GGA-PBEsol predicts that a PbSbAsO6(11-20) slab (P312) (5.1 Å slab) has a conduction band minimum below the vacuum level of 3.91 eV.
GGA-PBEsol gives the (10-10) surface of Al2S3 (R-3c) (7.0 Å film) a conduction band minimum below the vacuum level of 4.09 eV.
PBE0@PBE gives a sheet of α-PbO (P4/nmm) (2 layers) a conduction band minimum below the vacuum level of 1.81 eV.
PBEsol+D3(BJ) predicts that a 4H-SiC(10-10) slab (5.4 Å thick hydrogen-passivated film) has a conduction band minimum below the vacuum level of 1.84 eV.
PBEsol+D3(BJ) gives an Al3As2Sb(100) slab (Imm2) (4.1 Å slab) a conduction band minimum below the vacuum level of 3.58 eV.
GGA-PBE predicts that an ordered InP0.5Sb0.5(11-20) slab (R3m) (6.5 Å slab) has a conduction band minimum below the vacuum level of 4.40 eV.
PBE+D3(BJ) predicts that an Al5GaSb6(010) slab (Cm) (19.8 Å slab) has a conduction band minimum below the vacuum level of 3.86 eV.
HSE06@PBE gives a Ga2Te3(010) slab (Cc) (19.3 Å slab) a conduction band minimum below the vacuum level of 4.11 eV.
GGA-PBEsol gives an ordered Hf0.5Ti0.5O2(010) slab (P21212) (7.6 Å slab) a conduction band minimum below the vacuum level of 3.90 eV.
MS2 gives a Ba2Li2CS(11-20) slab (P-6m2) (8.3 Å slab) a conduction band minimum below the vacuum level of 2.02 eV.
GGA-PBEsol gives an InGa2PSb2(100) slab (I-4m2) (8.5 Å slab) a conduction band minimum below the vacuum level of 4.34 eV.
GGA-PBE gives the (001) surface of diamond cubic Si (Fd-3m) (4.1 Å film, hydrogen-capped) a conduction band minimum below the vacuum level of 3.36 eV.
LDA predicts that the (010) surface of B2NAs (C2/m) (6.6 Å film) has a conduction band minimum below the vacuum level of 4.81 eV.
PBE+D3(BJ) gives a sheet of InGaSe2 (P63mc) (4 layers) (remark: doubtful) a conduction band minimum below the vacuum level of 4.36 eV.
PBE+D3 gives a double perovskite Cs2AgInF6(110) slab (6.4 Å slab) a conduction band minimum below the vacuum level of 3.36 eV.
GGA-PBEsol gives a CsTlClI(110) slab (P4mm) (7.0 Å slab) a conduction band minimum below the vacuum level of 1.58 eV.
r²SCAN gives a thin film exposing the (11-20) face of ordered Ga0.5Al0.5N (~8 Å thick, outermost Ga replaced by In) a conduction band minimum below the vacuum level of 3.62 eV.
GGA-PBE predicts that an α-LiAlO2(11-20) slab (R-3m) (4.2 Å slab) has a conduction band minimum below the vacuum level of 2.77 eV.
GGA-PBEsol gives a zinc-blende ZnS(110) slab (5.7 Å slab) a conduction band minimum below the vacuum level of 3.70 eV. Experimentally, it has an electron affinity of 3.8 eV ((110) face, photoemission ionisation energy minus band gap).
LDA predicts that the (111) face of cuprite (Cu2O) (4.9 Å slab) has a conduction band minimum below the vacuum level of 4.87 eV. Experimentally, Cu2O (cuprite, Pn-3m) has an electron affinity of 3.2 eV.
HSE03 gives a Be3CdS3Se(11-20) slab (R3m) (3.6 Å slab) a conduction band minimum below the vacuum level of 2.90 eV.
r²SCAN+rVV10 predicts that the (110) surface of chalcopyrite MgSiAs2 (I-42d) (6.3 Å film) has a conduction band minimum below the vacuum level of 4.68 eV.
HSE gives a thin film exposing the (001) face of PbSe (~9 Å thick, outermost Pb replaced by Sr) a conduction band minimum below the vacuum level of 2.67 eV.
WC predicts that a BaAl2Si2(010) slab (Pnma) (8.5 Å slab) has a conduction band minimum below the vacuum level of 2.96 eV.